With HISS, we obtain for strontium iron niobate(0 1 0) (P2_1/c) (8.3 Å film) (remark: not the ground state; doubtful: it includes the strain energy of another functional's geometry) a surface formation energy of 1.31 J m-2.
Calculations on Nb2Mn3Ge (P6_3/mmc) with GGA-PBEsol yield an incompressibility of 230 GPa.
With WC, we obtain for Ca2CrSbO6(0 1 0) (P2_1/c) (8.3 Å film) a largest atomic spin magnetic moment of 1.896 μB.
With HISS, we obtain for Rb2MnI6(1 1 1) (Fm-3m) (6.4 Å film) a valence band maximum below the vacuum level of 6.36 eV.
With HSE, we obtain for Zr_{Ag} in silver gallium ditelluride (I-42d) (1 in 8) a calculated max. energy gap near EF of 0.842 eV, a calculated HOMO-LUMO gap of 0.000 eV and a largest atomic spin magnetic moment of 0.671 μB. Experimentally, undoped AgGaTe2 (chalcopyrite, I-42d) has a band gap of 1.32 eV (298 K, direct).
With GGA-PBEsol, we obtain for Y2MnAsO8(1 0 0) (I-4m2) (3.5 Å film) a net magnetic moment μ of 0.17 μB per atom.
With mBJ, we obtain for ordered MgAg2Sn0.5Ge0.5Se4 (C2) an orientationally averaged effective hole mass (harmonic average) of 0.636 m_0 and an optical transition energy (median) of 5.453 eV.
Calculations on Hf_{Sc} in wolframite-type scandium orthoniobate (P2/c) (1 in 4) with GGA-PBEsol yield a calculated max. energy gap near EF of 3.508 eV and a calculated HOMO-LUMO gap of 0.000 eV. In experiments on undoped ScNbO4 (monoclinic wolframite-type, P2/c), the band gap is 4.8 eV (powder, UV-vis diffuse reflectance).